{"formula": "Zn₂STe", "sg": "P3m1", "xc": "DFT-HSE06", "calculated energy gap [eV]": 1.17, "experimental value": "ZnS0.5Te0.5 (alloy): band gap 2.36 eV"}
{"formula": "In₃GaTe₂Se₂", "sg": "C2", "case": "+0.75% biaxial strain in the (010) plane", "xc": "PET-MAD-S 1.6 (machine-learned potential)", "volume [Å³/atom]": 30.8}
{"formula": "MoReS3Se", "sg": "P3m1", "case": "+3% biaxial strain in the (0001) plane", "xc": "PBE+D3(BJ)", "out-of-plane strain ε_⊥ for the (0001) orientation [%]": -2.386}
{"formula": "barium zirconium titanium oxide Ba₂ZrTiO₆", "sg": "P4/mmm", "case": "+1% uniaxial strain along [110]", "xc": "DFT-PBEsol", "calculated energy gap [eV]": 2.20, "experimental value": "unstrained Ba2ZrTiO6 (alloy, Pm-3m): band gap 3.3 eV (diffuse reflectance)"}
{"formula": "karrooite (MgTi2O5)", "sg": "Cmcm", "case": "+1% biaxial strain in the (001) plane", "xc": "DFT-PBE", "volume [Å³/atom]": 11.8, "experimental value": "unstrained MgTi2O5 (Cmcm): volume 11.37 Å³/atom (diffraction)"}
{"formula": "Si₂GeO₆", "sg": "C222", "case": "-1.6% biaxial strain in the (001) plane", "xc": "DFT-PBEsol", "volume [Å³/atom]": 14.5}
{"formula": "tungsten sulfide WS₃", "sg": "Pm-3m", "xc": "PW91", "DOS at the Fermi level [states/eV per atom]": 0.642}
{"formula": "lanthanum yttrium aluminum oxide LaYAl₂O₆", "sg": "I-42m", "case": "-0.8% biaxial strain in the (001) plane", "xc": "MACE-MPA-0 (machine-learned potential)", "volume [Å³/atom]": 10.7}
{"formula": "barium titanium tin oxide Ba₂TiSnO₆", "sg": "P4/mmm", "xc": "DFT (LDA)", "m_h* (harmonic average over directions) [m_e]": 1.028}
{"formula": "tungsten tin carbide WSnC₂", "sg": "P3m1", "xc": "SCAN", "calculated energy gap [eV]": 0.00}
{"formula": "Ag-Cu-Au-Sn compound Ag₃Cu₂AuSn₂", "sg": "R3m", "xc": "DFT-PBEsol", "density of states within about 0.2 eV of the Fermi energy [states/eV per atom]": 0.246}
{"formula": "neodymium iron silver silicide NdFeAgSi₃", "sg": "P-6m2", "xc": "PET-OMat-S (machine-learned potential)", "elastic stiffness coefficient c44 [GPa]": 43.62, "VRH Poisson's ratio": 0.356, "polycrystalline longitudinal elastic wave velocity v_l [km s⁻¹]": 4.592, "transverse wave speed c_T in a polycrystalline solid [km s⁻¹]": 2.174, "θ_D^el [K]": 285.6}
{"formula": "hafnium niobium molybdenum nitride Hf₃Nb₂Mo₃N₈", "sg": "Pm", "case": "-1.5% uniaxial strain along [100]", "xc": "DFT-r2SCAN", "density of states within about 0.4 eV of the Fermi energy [states/eV per atom]": 0.359}
{"formula": "chromium tantalum selenide CrTaSe₄", "sg": "P-6m2", "xc": "DFT-PBE", "remark": "doubtful", "calculated energy gap [eV]": 0.00}
{"formula": "BiOF", "sg": "R-3m", "xc": "SevenNet-l3i5+D3(BJ) (machine-learned potential)", "energy relative to the P4/nmm phase [meV per atom]": 13.13}
{"formula": "platinum nickel silicide PtNi₃Si₈", "sg": "Cmmm", "xc": "PET-OMat-S (machine-learned potential)", "lowest ω_opt(Γ) (< 0 if imaginary) [cm⁻¹]": 54.01}
{"formula": "lithium iron aluminum oxide LiFe₂Al₃O₈", "sg": "R3m", "xc": "DFT-r2SCAN", "magnetic moment per atom [μB per atom]": 0.00}
{"formula": "gallium aluminum nitride Ga₃AlN₄", "sg": "Pm", "case": "-1.5% biaxial strain in the (001) plane", "xc": "PBE+D3(BJ)", "electron band mass [m_e]": 0.21}
{"formula": "Al₂PBi", "sg": "P3m1", "case": "+1.6% biaxial strain in the (11-20) plane", "xc": "DFT-PBEsol", "strain energy [meV per atom]": 4.519, "average in-plane stress (σ_xx + σ_yy)/2 (tensile > 0) [GPa]": 1.705}
{"formula": "Al₄P₃Sb", "sg": "Amm2", "xc": "GFN1-xTB (tight binding)", "volume [Å³/atom]": 22.1}
{"formula": "GaAl₂BSb₄", "sg": "Pmm2", "xc": "DFT-PBEsol", "Hill shear modulus [GPa]": 32.42, "Hill Young's modulus E_H [GPa]": 82.62, "VRH Poisson's ratio": 0.274, "theoretical Vickers hardness (H_v, empirical model) [GPa]": 4.895, "polycrystalline longitudinal elastic wave velocity v_l [km s⁻¹]": 4.589, "transverse wave speed c_T in a polycrystalline solid [km s⁻¹]": 2.559}
{"formula": "titanium nitride TiN", "case": "+1% uniaxial strain along [001]", "xc": "DFT (LDA)", "density of states within about 0.2 eV of the Fermi energy [states/eV per atom]": 0.400, "average Fermi velocity [10⁵ m/s]": 7.306, "strain energy [meV per atom]": 1.593, "uniaxial stress (tension positive) [GPa]": 5.736}
{"formula": "copper gallium scandium oxide Cu₂GaScO₄", "sg": "P-3m1", "xc": "DFT-PBEsol", "static dielectric constant κ": 12.0}
{"formula": "Ga", "sg": "Cmce", "xc": "DFT-PBE", "volume [Å³/atom]": 20.3, "experimental value": "volume 19.47 Å³/atom (diffraction)"}